PBE predicts that the (10-10) surface plane of delta′-NbN (film 5.2 angstroms in thickness) has a mean distance to the nearest neighbour of 2.132 Å, a distance between the film's outermost nuclei of 3.786 Å and a shortest distance between two atoms of 2.116 Å. PBEsol0 predicts that BaPS₃ (P2₁/c) has a computed widest gap near the Fermi level of 4.915 eV and a computed gap between filled and empty levels of 4.915 eV. Experiment gives it a band gap of 4.3 eV (powder, 295 K, UV-vis diffuse reflectance). PBE predicts that Ge substituting for As in Fe4AsP (P4mm) (1 in 4) (remark: not the ground state; doubtful: the average over energy may be far from the value at the Fermi level itself, and can even change the other way) has a spin polarisation near the Fermi level of -60.25 %. HSE06@PBE gives the (0 1 0) surface plane of monoclinic HfO₂ (P2₁/c) (film 7.8 angstroms in thickness) an electron affinity of 1.6 eV. Measurements on HfO2 (phase not stated) find an electron affinity of 2.5 eV. PBEsol gives Sn₂Si₄C₃Ge₃ (Cm) a lattice constant a of 15.84 Å, a lattice constant b of 3.479 Å, a lattice constant c of 7.546 Å, a density of 4.997 g/cm³, a mean distance to the nearest neighbour of 2.080 Å and a β of the conventional cell of 105.2 °. WC predicts that Cu3Ti-type SnCu₃ has a density of states within about 0.2 eV of the Fermi level of 0.261 states/eV per atom. LDA gives Cu substituting for Ni in NiPtGe (Pmmn) (25% Cu-doped) a density of states within about 0.4 eV of the Fermi level of 0.435 states/eV per atom. MACE-MPA-0 (machine-learned potential) gives Nb₅TaN₆ (P-62m) an elastic constant C44 of 134.8 GPa, a Poisson's ratio (Hill average) of 0.311, a longitudinal speed of sound in a polycrystal of 8.332 km/s, a transverse speed of sound in a polycrystal of 4.367 km/s and an elastic Debye temperature of 655.5 K. PET-OMat-S (machine-learned potential) predicts that Ta₂CSe (Imm2) has a formation energy of -0.3 eV/atom. PBE+D3(BJ) gives an ultrathin sheet of Bi₂Te₃ (R-3m) (1 ML) a cleavage energy of 0.5 J/m2. HSE06@PBE predicts that ordered Mg₀.₅Hg₀.₅In₂S₄ (F-43m) has a computed band gap of 1.9 eV. LDA gives an ultrathin sheet of WTaTe₄ (Cm) (2-layer slab) a density of states within about 0.2 eV of the Fermi level of 0.544 states/eV per atom. PBEsol predicts that CdZnSeTe (P3m1) has a lattice constant a of 4.264 Å, a lattice constant c of 7.132 Å, a density of 5.684 g/cm³, a mean distance to the nearest neighbour of 2.587 Å and a shortest distance between two atoms of 2.551 Å. r²SCAN predicts that a neutral Hf vacancy in SrHfSb2 (R-3m) (28-atom cell) has a density of states within about 0.4 eV of the Fermi level of 0.385 states/eV per atom. r²SCAN+D3(BJ) predicts that a sheet of SnF4 (I4/mmm) (2 layers) has a mean distance to the nearest neighbour of 1.950 Å. HSE06 gives β-Si₃N₄ (P6₃/m) a computed widest gap near the Fermi level of 5.755 eV and a computed gap between filled and empty levels of 5.755 eV. When Si3N4 (amorphous) is measured, the band gap is 5.0 eV (stoichiometric). PBE+D3(BJ) predicts that Mg2Ge2As3P (C2) has a hole mass (harmonic mean over directions) of 0.160 m_e. PBE predicts that the (11-20) surface of Cd3SeTe2 (P3m1) (6.7 Å film) has an ionization potential of 5.2 eV. r²SCAN+rVV10 predicts that a sheet of 2H-WSSe (P63mc) (3 layers) has an electron effective mass of 0.59 m_e. PBE gives ordered Ge₀.₂Si₀.₈ (C2/m) a lattice constant a of 12.96 Å, a lattice constant b of 3.915 Å, a lattice constant c of 9.566 Å, a density of 2.909 g/cm³, a mean distance to the nearest neighbour of 2.380 Å and a β of the conventional cell of 119.5 °. PW91 predicts that the (0 0 1) surface plane of Pt2Mo-type Ni₂V (Immm) (film 3.8 angstroms in thickness) (remark: doubtful: it includes the strain energy of another functional's geometry) has a surface energy of 2.6 J/m2. PBEsol predicts that the (0 1 0) surface plane of Al₃NiPtCo (Amm2) (film 6.2 angstroms in thickness) has a magnetic moment of 0.0 μB/atom. r²SCAN gives neutral interstitial Ru in Ru₂YSi₂ (I4/mmm) (periodic cell with 25 atoms) a largest shift of a host atom of 0.589 Å. r²SCAN predicts that O substituting for N (site 4 of 4) in ordered W₀.₅Mo₀.₅N (P3m1) (1 out of 16) has a density of states within about 0.4 eV of the Fermi level of 0.334 states/eV per atom. PBEsol gives B substituting for C (site 1 of 5) in Ti₂Si₃C₅ (Cm) (1 out of 15) a net spin moment of the cell of 1 μB and a largest spin moment on one atom of 0.211 μB. PBE+D3(BJ) gives Se (P3₁21) a volume of 24 Å³/atom. When it is measured, the volume is 27.10 Å³/atom (diffraction). AM05 predicts that HfSiSn2O8 (Immm) has a computed band gap of 1.7 eV. r²SCAN predicts that a neutral O vacancy (next to 5 Mg and 1 Zn) in CdZnMg₄O₆ (Pm) (periodic cell with 24 atoms) has a computed widest gap near the Fermi level of 1.987 eV and a computed gap between filled and empty levels of 1.987 eV. rSCAN predicts that Na substituting for Ca in CaGe₂ (P-3m1) (1 out of 9) (remark: doubtful: it includes the strain energy of another functional's geometry) has a substitution energy of 0.8 eV. PBE predicts that an ultrathin sheet of Sb₂S₃ has a lattice constant a of 3.877 Å, a lattice constant b of 10.97 Å, a mean distance to the nearest neighbour of 2.522 Å, a height between the outermost atoms of 4.996 Å and a mean distance from S to its 3 nearest neighbours of 2.713 Å. rVV10 predicts that Bi substituting for Mo in 2H-MoTe₂ (P6₃/mmc) (1 out of 8) has a lattice constant a of 3.647 Å, a lattice constant c of 14.60 Å, a mean distance from the doped site to its 6 nearest neighbours of 3.103 Å and a change in volume per atom of 5.282 %. SCAN predicts that In4GaSb3As2 (Cm) (remark: doubtful: it includes the strain energy of another functional's geometry) has a formation energy of -0.2 eV/atom.